First-principles data

| crystal | symmetry | case | method | remark | result | experiment |
|---|---|---|---|---|---|---|
| BaFeN2 | Cmce | - | r2SCAN meta-GGA | - | rms displacement at 298 K (N, a) 0.103 Å; rms displacement at 298 K (N, b) 0.119 Å; rms displacement at 298 K (N, c) 0.098 Å | - |
| WS2 | P-6m2 | - | r2SCAN and r2SCAN+rVV10 | - | electronic permittivity 10.2; ionic permittivity 0.02; refractive index 3.19; birefringence 1.391; reflectance below the gap 0.273; electronic polarisability 10.1 Å³ per formula unit | WS2 (3R, R3m): electronic permittivity 6.8 (along c, from reflectance at 0.83 um, at liquid-nitrogen temperature); WS2 (P63/mmc): refractive index 3.75 (at 1550 nm, in the basal plane, spectroscopic ellipsometry), size of the birefringence 1.31 (roughly, optically negative, for light of 1,550 nm, by spectroscopic ellipsometry, on exfoliated multilayer flakes) |
| Ba4HfTi3O12 | I4mm | CB electrons | r2SCAN + SOC | - | Seebeck coefficient at 300 K (doping 1e+18 per cm³) -522 μV/K; Seebeck coefficient at 300 K (doping 1e+19 per cm³) -326 μV/K; Seebeck coefficient at 300 K (doping 1e+20 per cm³) -150 μV/K; Seebeck coefficient at 300 K (doping 1e+21 per cm³) -55 μV/K | - |
| 3R-MoSeS | R3m | holes | r2SCAN + SOC | The undoped crystal's own electrons and holes change the coefficient by 10 μV/K or more up to 10¹⁸ per cm³ at 900 K, and the second set's often at heavier doping and lower temperature too. Those values hang on the gap, and on giving electrons and holes the same relaxation time. r2SCAN usually makes a gap too narrow. HSE06 gives these bands a gap of 1.34 eV | Seebeck coefficient at 600 K (doping 1e+18 per cm³) 560 μV/K; Seebeck coefficient at 600 K (doping 1e+19 per cm³) 363 μV/K; Seebeck coefficient at 600 K (doping 1e+20 per cm³) 177 μV/K; Seebeck coefficient at 600 K (doping 1e+21 per cm³) 55 μV/K | - |